Simulation summary

| Compound | Space group | expt. | Method | ion-clamped dielectric constant |
|---|---|---|---|---|
| rock salt lithium bromide | Fm-3m, No. 225 | electronic permittivity 3.16 (square of refractive index) | PBE+D3 | 3.54 |
| K2NiF4-type strontium orthotitanate | - | electronic permittivity 4.5 (powder, infrared reflectivity fit) | PBE | 4.97 |